Simulation summary

Calculations on huntite-type gadolinium ferroborate with r²SCAN+D3 yield a bulk modulus B of 182 GPa. Calculations on tetragonal bismuth(III) oxyiodide (P4/nmm) with r2SCAN meta-GGA yield a cohesive energy of 3.17 eV/atom. Calculations on Cs$_{2}$Cd$_{3}$Te$_{4}$ (Ibam) with PBE0 yield a unit-cell parameter a of 6.851 Å, a unit cell dimension b of 13.295 Å and a c lattice constant of 15.717 Å. As measured, it has a = 6.667, b = 13.01, c = 15.39 Å (diffraction, on the paper's own axes). With MS2, we obtain for KSb (P2$_{1}$/c) a volume of 38.5 Å³/atom. Experimentally, KSb (P21/c) has a volume of 37.95 Å³/atom (diffraction). Calculations on Rb3Sb2Br9 (P-3m1) with vdW-DF3-opt2 yield a unit-cell parameter a of 7.720 Å and a c lattice constant of 9.600 Å. As measured, it has a = 7.939, c = 9.718 Å (diffraction). With LC-ωPBE, we obtain for NaH$_{3}$Se$_{2}$O$_{6}$ (sodium trihydrogen selenite) (P2$_{1}$/c) (geometry: r2SCAN) a theoretical minimum vertical gap between the valence and conduction bands of 11.53 eV. Experimentally, it has an optical gap of 4.95 eV (α, single crystal, 293 K, optical absorption edge). Calculations on BaMnF4 (Cmc21) with vdW-DF-cx yield an elastic stiffness constant C$_{33}$ of 62.1 GPa, an elastic stiffness constant C$_{44}$ of 18.7 GPa and an elastic stiffness constant C$_{66}$ of 22.3 GPa. With revPBE, we obtain for cubic perovskite caesium tin chloride a unit-cell parameter a of 5.728 Å. In experiments on it, a = 5.589 Å (powder XRD). With DFT (PBEsol), we obtain for cubic Laves phase HfMo$_{2}$ a volume of 17.6 Å³/atom. In experiments on it, the volume is 18.13 Å³/atom (diffraction). With HSEsol, we obtain for 1T-VSe2 (P-3m1) a theoretical energy band gap of 0.00 eV. Calculations on CaB$_{6}$ (calcium boride) (Pm$\bar{3}$m) with r²SCAN+D4 yield a bulk modulus B of 157 GPa. Experimentally, CaB6 (Pm-3m) has a bulk modulus of 170 GPa (powder, synchrotron XRD in a diamond anvil cell at room temperature). Calculations on Bi$_{7}$O$_{5}$F$_{11}$ (C2) with HSE06 hybrid DFT (remark: it relaxed far from the starting structure) yield a theoretical minimum vertical gap between the valence and conduction bands of 5.35 eV. In the lab, it shows a band gap of 4.05 eV (UV-vis diffuse reflectance).